Compound	Symmetry	Case	Theory	Result	experimental value
Fe5Ni3Pt2	P2/m	-	DFT-PBEsol	a-axis lattice constant 6.260 angstrom; unit-cell edge length b 2.587 angstrom; unit-cell parameter c 7.638 angstrom; calculated density 11.79 g/cm3; mean nearest-neighbor separation 2.484 angstrom; conventional unit cell angle β 105.7 deg	-
FeSe4Ta	P-6m2	spins ferromagnetic	rVV10	a-axis lattice constant 3.448 angstrom; unit-cell parameter c 12.46 angstrom; calculated density 7.157 g/cm3; mean nearest-neighbor separation 2.542 angstrom	-
Ca2CrO6Sb	P21/m	-	PBE+U	a-axis lattice constant 5.449 angstrom; unit-cell edge length b 7.836 angstrom; unit-cell parameter c 5.607 angstrom; conventional unit cell angle β 90.00 deg	-
ZrO2	Pca21	+2% biaxial strain in the (100) plane	DFT-PBEsol	a-axis lattice constant 5.185 angstrom; unit-cell edge length b 5.155 angstrom; unit-cell parameter c 5.175 angstrom; calculated density 5.917 g/cm3; mean nearest-neighbor separation 2.089 angstrom; shortest O nearest-neighbour distance 2.060 angstrom	ZrO2 (Pca21): a = 5.26, b = 5.068, c = 5.077 Å (diffraction, on the paper's own axes); unstrained ZrO2 (phase not stated): density = 5.76 g/cm³
CuNa2NbO4	P-6m2	-	DFT-PBE	a-axis lattice constant 3.493 angstrom; unit-cell parameter c 10.48 angstrom; calculated density 3.994 g/cm3; mean nearest-neighbor separation 2.033 angstrom; shortest O nearest-neighbour distance 1.887 angstrom; d_max from O to its first coordination shell 2.017 angstrom	-
CdSSe4	Pmn21	+0.8% uniaxial strain along [100]	r2SCAN+D3(BJ)	a-axis lattice constant 7.695 angstrom; unit-cell edge length b 7.156 angstrom; unit-cell parameter c 6.961 angstrom; calculated density 3.989 g/cm3; mean nearest-neighbor separation 2.349 angstrom; shortest Se nearest-neighbour distance 2.136 angstrom	-
WMoO6	P4cc	+2% biaxial strain in the (110) plane	DFT-PBEsol	a-axis lattice constant 5.284 angstrom; unit-cell parameter c 8.135 angstrom; calculated density 5.495 g/cm3; mean nearest-neighbor separation 1.805 angstrom; shortest O nearest-neighbour distance 1.707 angstrom; d_max from O to its first coordination shell 1.914 angstrom	-
3R-molybdenum diselenide	-	+1% biaxial strain in the (0001) plane	rev-vdW-DF2	a-axis lattice constant 3.340 angstrom; unit-cell parameter c 19.33 angstrom; calculated density 6.775 g/cm3; mean nearest-neighbor separation 2.546 angstrom; shortest Se nearest-neighbour distance 2.546 angstrom; d_max from Se to its first coordination shell 2.547 angstrom	unstrained MoSe2 (3R, R3m): a = 3.292, c = 19.392 Å; unstrained MoSe2 (P63/mmc): density = 6.9 g/cm³
CoCu2Al	Immm	-0.75% biaxial strain in the (001) plane	DFT-PBEsol	a-axis lattice constant 2.764 angstrom; unit-cell edge length b 3.962 angstrom; unit-cell parameter c 8.337 angstrom; calculated density 7.748 g/cm3; mean nearest-neighbor separation 2.415 angstrom; shortest Cu nearest-neighbour distance 2.416 angstrom	-
MoS3Se3Sn2	P3m1	-	rev-vdW-DF2	a-axis lattice constant 3.630 angstrom; unit-cell parameter c 17.86 angstrom; calculated density 5.430 g/cm3; mean nearest-neighbor separation 2.596 angstrom	-
Nb2O9Pb3Zr	P4/mmm	-1% biaxial strain in the (001) plane	DFT-r2SCAN	a-axis lattice constant 4.049 angstrom; unit-cell parameter c 12.38 angstrom; calculated density 8.529 g/cm3; mean nearest-neighbor separation 2.194 angstrom; shortest Zr nearest-neighbour distance 2.025 angstrom; d_max from Zr to its first coordination shell 2.122 angstrom	-
Al2Cu3Rh3	R-3m	-	DFT-PBE	a-axis lattice constant 4.256 angstrom; unit-cell parameter c 20.87 angstrom; calculated density 8.419 g/cm3; mean nearest-neighbor separation 2.531 angstrom; shortest Rh nearest-neighbour distance 2.458 angstrom; d_max from Rh to its first coordination shell 3.195 angstrom	-